N12 run on CrFe3S6 in R-3 finished: net magnetization = 0.1 μB/atom
rVV10 run on CBr3F in Pnma finished: cell volume per atom = 25 Å³/atom
DFT-PBEsol run on CoCu6Al7 in P2/m, -1.5% (001) biaxial strain (remark: doubtful: the k-mesh, or the interpolation on it, may be too coarse) finished: average DOS within approximately ±0.4 eV of the Fermi level = 0.253 states/eV per atom
DFT-r2SCAN run on CrTi2SiC4 in P3m1, in the WTi2SiC4 lattice finished: mean NN distance = 1.968 angstrom, mean Cr-site bond distance (CN = 4) = 1.990 angstrom
DFT-PBEsol run on Mn3Fe2Pt in P3m1 (remark: not the ground state; doubtful) finished: formation energy = 0.1 eV atom⁻¹
RPA@PBEsol run on RhCo3C in Pm-3m (remark: doubtful: it includes the strain energy of another functional's geometry) finished: formation energy = 0.3 eV atom⁻¹
DFT-HSE06 run on Sc3Hf2TaIr6 in Cmmm finished: cell volume per atom = 17 Å³/atom
DFT-r2SCAN run on TiV6Mn2 in C2/m finished: average DOS within approximately ±0.2 eV of the Fermi level = 0.949 states/eV per atom, arithmetic mean of the Voigt and Reuss shear moduli = 63.55 GPa, polycrystalline Young's modulus (Hill) = 172.8 GPa, νH = 0.359, longitudinal wave velocity of the polycrystalline aggregate = 6.590 km/s, transverse acoustic velocity vT in polycrystalline form = 3.089 km/s
DFT (LDA) run on Mg4Zn4S7Se in P3m1 finished: calculated band gap = 1.8 eV
DFT-r2SCAN run on CaBi2TiO6 in R3, at 8 GPa finished: calculated band gap = 3.2 eV
r2SCAN+D3(BJ) run on C10H10Cl2HgN6O2 in P-1 finished: cell volume per atom = 11 Å³/atom; vs measured: volume 11.54 Å³/atom (298 K, diffraction)
MS-PBEl run on AgInSn in F-43m, in the CuInSn lattice finished: calculated band gap = 0.0 eV
DFT-r2SCAN run on Nb2VW in P4/mmm finished: Debye characteristic temperature from elastic data = 207.6 K
DFT-r2SCAN run on Lu3TlC in Pm-3m finished: average DOS within approximately ±0.2 eV of the Fermi level = 0.082 states/eV per atom
DFT-PBEsol run on Ta6V2Au in Immm finished: compression modulus = 209 GPa
HLE17 run on CdHfO3 in R-3, in the CaHfO3 lattice (remark: doubtful) finished: directionally averaged hole effective mass (harmonic mean) = 2.156 m_0
DFT-HSE06 run on KHBr2 in I4/mcm, applied [001]–[100] shear of +4.5% finished: mean NN distance = 2.129 angstrom, d_min(K–first shell) = 3.424 angstrom, d_max from K to its first coordination shell = 3.550 angstrom
DFT (LDA) run on Bi6Se4S2Te3 in Cm finished: calculated band gap = 0.9 eV
DFT-PBEsol run on HfZr4C4N in I4/mmm finished: formation energy = -1.2 eV atom⁻¹
GW (G₀W₀@r2SCAN) run on Cd3Be3SSe5 in Cm finished: calculated min. direct gap = 2.724 eV
SevenNet-0 (machine-learned potential) run on TaRhCoPt in Pmmm finished: compression modulus = 253 GPa
EAM (force field) run on Pd4Ag in R-3m, +2% uniaxial strain along [11-20] finished: strain energy = 2.096 meV atom⁻¹, uniaxial normal stress (compression negative) = 2.079 GPa
PBE0 run on trirutile NiTa2O6 finished: net magnetization = 0.2 μB/atom
DFT-r2SCAN run on BePbPSb in Cc, in the BeSnPSb lattice finished: compression modulus = 68 GPa
DFT-r2SCAN run on ZrNiGe4 in P4/mmm, +2% (001) biaxial strain finished: average DOS within approximately ±0.2 eV of the Fermi level = 0.415 states/eV per atom, strain energy = 5.777 meV atom⁻¹, mean biaxial stress (tension positive) = 2.460 GPa
DFT-PBEsol run on Mg2RuH6 in Fm-3m (remark: doubtful) finished: directionally averaged hole effective mass (harmonic mean) = 8.051 m_0
DFT (LDA) run on VSi7C8 in P3m1 finished: average DOS within approximately ±0.4 eV of the Fermi level = 0.138 states/eV per atom, spin polarization P close to the Fermi level = 3.48 %, highest spin moment of any atom = 0.332 Bohr magnetons
DFT-r2SCAN run on Na2H4InO4I in P4/nmm finished: cell volume per atom = 14 Å³/atom
DFT-r2SCAN run on In4BP2As3 in R3m finished: formation energy = -0.1 eV atom⁻¹
DFT-r2SCAN run on BaSr2CaTe4 in P2/m finished: cell volume per atom = 38 Å³/atom
DFT-r2SCAN run on LaAu4Ag in F-43m finished: compression modulus = 115 GPa
DFT-r2SCAN run on CrFe6Ge6 in P6/mmm finished: net magnetization = 1.3 μB/atom